First-principles data

| Formula | Symmetry | Case | Theory | Result | expt. |
|---|---|---|---|---|---|
| VGe2Sb | R3m | - | DFT (PBEsol) | a-axis lattice constant 3.632 Å; unit cell dimension c 20.10 Å; mass per unit volume 6.897 g/cm³; mean NN distance 2.571 Å; minimum interatomic distance 2.519 Å | - |
| beta-BiI | - | As substituting for Bi (AsBi) (3-fold site), 1 out of 12 | rev-vdW-DF2 | calculated largest energy gap near the Fermi level 0.605 eV; calculated occupied-unoccupied gap 0.605 eV | undoped BiI (C2/m): band gap = 0.09 eV (ARPES) |